First-principles data

Au<sub>2</sub>Sb(11-20) surface (P6<sub>3</sub>/mmc), 6.2 Å film
functional: r2SCAN meta-GGA
E<sub>surf</sub>: 0.76 J/m2

AuNiSb (F-43m), (110) surface, 8.5 Å film
functional: MS-B86bl
density of electronic states g(E) within roughly 0.2 eV on either side of the Fermi level: 0.551 states/eV per atom

NbNi<sub>8</sub>(100) surface (I4/mmm), 11.2 Å film
functional: r2SCAN meta-GGA
remark: doubtful
E<sub>surf</sub>: 2.51 J/m2

Sn<sub>2</sub>WMo<sub>2</sub>S<sub>10</sub> (P1), neutral antisite sulfur on the molybdenum sublattice (SMo), 30-atom cell
functional: r2SCAN+rVV10
mean outward NN displacement Δr around the defect: 0.117 angstrom
largest host-atom relaxation distance: 0.213 angstrom

TaPt<sub>9</sub>Cu<sub>2</sub> (P4/mmm), neutral copper vacancy defect (VCu), 24-atom cell, from the pure elements
functional: DFT (PBEsol)
ΔE<sub>f</sub>: 1.19 eV

TaW<sub>4</sub>Mo (P-3m1)
functional: MS0
density of electronic states g(E) within roughly 0.2 eV on either side of the Fermi level: 0.367 states/eV per atom

SrCu12 (C2/m)
functional: r2SCAN+rVV10+SOC
density of electronic states g(E) within roughly 0.4 eV on either side of the Fermi level: 0.313 states/eV per atom

Rh<sub>2</sub>B(010) surface (Pnma), 7.5 Å film
functional: DFT (PBEsol)
density of electronic states g(E) within roughly 0.2 eV on either side of the Fermi level: 1.039 states/eV per atom

MnCo<sub>3</sub>Ga<sub>2</sub> (Cmmm)
functional: SevenNet-0 (machine-learned potential)
remark: without LO-TO splitting
top zone-centre optical mode: 257 cm^-1

Nb<sub>10</sub>Ge<sub>7</sub>(11-20) surface (P-31m), 7.8 Å film
functional: DFT (PBEsol)
density of electronic states g(E) within roughly 0.2 eV on either side of the Fermi level: 0.619 states/eV per atom

Pd<sub>2</sub>Au<sub>8</sub>Al (C2/m)
functional: EAM (force field)
bulk modulus B<sub>0</sub>: 157 GPa

Ca<sub>4</sub>Mg<sub>3</sub>H<sub>14</sub> (P31m), neutral magnesium vacancy defect (VMg), 63-atom cell, from the pure elements
functional: r2SCAN meta-GGA
ΔE<sub>f</sub>: 2.81 eV

Pd<sub>2</sub>AgCu<sub>3</sub>(101) surface (P4/mmm), 11.4 Å film
functional: r2SCAN meta-GGA
density of electronic states g(E) within roughly 0.2 eV on either side of the Fermi level: 0.269 states/eV per atom

Tl<sub>2</sub>HgGeTe<sub>4</sub> (I-42m)
functional: DFT (PBEsol)
atomic volume: 30.2 Å³/atom
measured: volume = 30.85 Å³/atom (175 K, diffraction)

Nb2MoGa2 (P4/mbm), (100) surface, 6.7 Å film
functional: optB88-vdW
calculated band-gap energy: 0.00 eV

ordered CdS<sub>0.6</sub>Se<sub>0.4</sub> (Cm), arsenic substitutional on sulfur (AsS) (site 1 of 2), 1 in 9
functional: HSE06 hybrid DFT
remark: doubtful: it includes the strain energy of another functional's geometry
substitution energy: 2.60 eV